Computed values

| Crystal | Space group | Case | Functional | Cell volume per atom [A^3/atom] | expt. |
|---|---|---|---|---|---|
| ordered Ta0.5Nb0.5C | P-6, no. 174 | - | PET-MAD-S 1.6 (machine-learned potential) | 12.2 | - |
| beta-Si3N4 | - | +1.5% biaxial strain in the (0001) plane | PET-MAD-S 1.6 (machine-learned potential) | 10.6 | unstrained Si3N4 (P63/m): volume 10.42 Å³/atom (diffraction) |
| ScVAlC | P-6m2 | -2% uniaxial strain along [11-20] | PET-OMat-S (machine-learned potential) | 14.2 | - |
| MnAgBr2 | R3m, no. 160 | - | DFT-PBE | 25.3 | - |
| ordered In0.25Ga0.75Se0.625S0.375 | P3m1, no. 156 | at 1.5 GPa | PBE+D3(BJ) | 23.6 | - |
| Mn2ZrTiO6 | R3 | +1% uniaxial strain along [1-100] | DFT-PBEsol | 11.2 | - |
| WN | P63mc, no. 186 | - | DFT-PBE | 11.9 | WN (P-6m2): volume 10.23 Å³/atom (diffraction) |
| AuBiS2 | P3m1, no. 156 | - | DFT-PBEsol | 26.0 | - |
| Nb7Co6 mu phase | - | -1% uniaxial strain along [0001] | PET-MAD-S 1.6 (machine-learned potential) | 14.2 | - |
| 2H-CuGaO2 | P63/mmc, no. 194 | - | PW91 | 11.4 | CuGaO2 (R-3m): volume 11.32 Å³/atom (diffraction) |
| MgGeO3 | R32, no. 155 | -0.8% biaxial strain in the (11-20) plane | DFT-r2SCAN | 9.5 | unstrained MgGeO3 (C2/c): volume 10.88 Å³/atom (293 K, diffraction) |
| LuAl3 | P63/mmc, no. 194 | - | DFT-r2SCAN | 18.4 | - |
| cubic perovskite CaSnO3 | Pm-3m, no. 221 | - | AM05 | 13.1 | volume 10.97 Å³/atom (diffraction) |
| Ta2O5 | I4/mmm | at 2 GPa | SevenNet-l3i5 (machine-learned potential) | 19.0 | Ta2O5 (Pmmm) at ambient pressure: volume 12.73 Å³/atom (diffraction) |
| Pt | Fm-3m | - | DFT-r2SCAN | 15.3 | volume 15.09 Å³/atom (diffraction) |
| Ge2CTe6 | C222, no. 21 | - | DFT-PBE | 40.6 | - |